Calculated properties

Compound & Symmetry & Case & Functional & Remark & Result & lab value \\
\hline
Se2Sn3Te & No. 164 & - & PBE & - & formation energy per atom -0.38 eV per atom & - \\
Pt-Al compound Pt2Al3 & No. 164 & point defect Pt_Al^0 (6-fold site), -0.8% biaxial (0001) strain, 45-atom supercell, Al-rich conditions & PET-MAD-S 1.6 (machine-learned potential) & - & formation enthalpy 4.44 eV & - \\
GeSc2Te4(100) & No. 119 & 14.6 Å thick & PET-MAD-S 1.6 (machine-learned potential) & - & surface formation energy 0.23 J/m2 & - \\
Zr-Au-Pb compound Zr3Au4Pb2 & No. 189 & - & SevenNet-l3i5 (machine-learned potential) & - & mean atomic volume 21.2 Å3/atom & - \\
HfSeTe & No. 156 & point defect P_Se, substitution level 1/9 & MACE-MPA-0 (machine-learned potential) & doubtful: it includes the strain energy of another functional's geometry & substitution energy E_sub 1.37 eV & - \\
NbWS4 & Pmma & sheet, 2 layers & optB88-vdW & - & D(E) averaged from about 0.2 eV below to about 0.2 eV above E_F 0.495 states/eV per atom & - \\
Au-Cu-Sn compound Au2CuSn3 & No. 164 & - & PET-OMAD-S (machine-learned potential) & - & mean atomic volume 21.0 Å3/atom & - \\
Cd2HgS2Se & No. 156 & point defect Hg_Se^0, 24-atom supercell, +1.6% in-plane biaxial strain, (0001)-oriented in the ordered crystal's frame, pure-element reservoirs & MACE-MPA-0 (machine-learned potential) & - & formation enthalpy 1.81 eV & - \\
wurtzite beryllium selenide(11-20) & - & 14.6 Å thick & PBE & - & surface formation energy 0.43 J/m2 & - \\
tungsten(111) & - & 10.1 Å thick & PBE & - & work function Φ 4.22 eV & work function = 4.3 eV (single crystal, (111) face, thermionic emission) \\
TaSiC2 & P3m1 & Nb substituting for Ta (site 1 of 4), 1 in 12 & PBEsol & - & unit-cell edge length a 3.202 Å; lattice constant c 21.86 Å; average distance from the dopant site to its 4 nearest neighbors 2.078 Å; change in average atomic volume -0.011 % & - \\
ordered CdS0.6Se0.4 & No. 160 & point defect In_Cd (site 1 of 5), with 6.67% indium & HSE06+D3(BJ) & doubtful & net spin magnetisation per cell 0.000 μB; maximum spin magnetic moment on a single atom 0.000 μB & - \\
Hf2SSe2Te & P3m1 & neutral Se vacancy (site 1 of 2), 24-atom cell, from the pure elements & PET-MAD-S 1.6 (machine-learned potential) & doubtful: it includes the strain energy of another functional's geometry & formation enthalpy 4.02 eV & - \\
ordered Ge0.2Si0.8 & No. 12 & - & PBE & - & unit-cell edge length a 6.774 Å; b 3.913 Å; lattice constant c 16.09 Å & - \\
B2 NiAl & Pm-3m & - & EAM (force field) & - & mean atomic volume 11.4 Å3/atom & volume = 11.96 Å³/atom (diffraction) \\
ordered Sn0.1Ge0.7Si0.2 & No. 8 & point defect Ge_Si^0 (next to 3 Ge and 1 Sn), supercell of 40 atoms & PBEsol & - & D(E) averaged from about 0.4 eV below to about 0.4 eV above E_F 0.070 states/eV per atom & - \\